LiNbO3-type ZnSnO3: theory against experiment

Lattice constant a
- calculated, HSE06: 5.274 Å
- calculated, PBE: 5.339 Å
- calculated, r²SCAN: 5.27 Å
- calculated, PBEsol: 5.286 Å
- measured: 5.262 Å (powder)

Band gap
- calculated, PBE+D3: 1.07 eV
- calculated, PBEsol+D3(BJ): 1.29 eV
- calculated, PBE0: 3.83 eV
- calculated, PW91: 1.11 eV
- calculated, PBEsol+D3: 1.08 eV
- calculated, PBE: 1.10 eV
- calculated, PBEsol: 1.25 eV
- calculated, DD-RSH-CAM: 4.19 eV
- calculated, LDA+U: 1.58 eV
- calculated, mBJ: 2.65 eV
- calculated, r²SCAN: 2.00 eV
- calculated, GW (G0W0 from r2SCAN): 3.35 eV
- calculated, PBE0@PBE: 3.78 eV
- calculated, LDA: 1.38 eV
- measured: 3.4 eV

Lattice constant c
- calculated, r²SCAN: 14.02 Å
- calculated, PBE: 14.2 Å
- calculated, HSE06: 14.04 Å
- calculated, PBEsol: 14.02 Å
- measured: 14.003 Å (powder)